Simulation summary

ZrTaAl4 (F-43m); DFT (r2SCAN); crystal density 6.374 g/cm^3; avg. NN distance rNN 2.745 Å; a-axis lattice constant 7.344 Å; mean bond length between the Zr site and its 16 nearest neighbours 3.079 Å
InGa3Al4As8 (No. 160); DFT (PBEsol) (remark: doubtful); c-axis phonon thermal conductivity κph at T = 300 K 11.03 W m⁻¹ K⁻¹
CoPdSi (No. 216), using the IrPdSi cell parameters; SOGGA; computed band-gap energy 0.00 eV
Mg3ZnO4 (R-3m), -0.8% uniaxial strain along [1-100]; PET-MAD-S 1.6+D3(BJ) (machine-learned potential); average volume per atom 9.2 Å³/atom
Ge2Sc (No. 69); SG4; average DOS within approximately ±0.4 eV of the Fermi level 0.675 states/eV per atom
InGa4Sb5 (No. 160), under biaxial strain of +2.4% in the (0001) plane, other dimensions fixed; CHGNet 0.3.0 (machine-learned potential) (remark: without LO-TO splitting); highest phonon wavenumber at q = 0 (without LO–TO splitting) 157 cm-1
TaAu (No. 123); BLYP; average DOS within approximately ±0.4 eV of the Fermi level 0.839 states/eV per atom
In2AuSn2 (No. 156); DFT (PBEsol); average volume per atom 25.6 Å³/atom
InAsO4 (No. 63); DFT (PBEsol); average volume per atom 13.1 Å³/atom
LaNbO4 (No. 141); r²SCAN+D3(BJ); average volume per atom 16.4 Å³/atom [measured: LaNbO4 (C2/c): volume 13.85 Å³/atom (diffraction)]
BiCuO4 (Cmmm); DFT (r2SCAN) (remark: without LO-TO splitting); highest phonon wavenumber at q = 0 (without LO–TO splitting) 608 cm-1
TaNi5 (No. 65); DFT (r2SCAN); average volume per atom 11.5 Å³/atom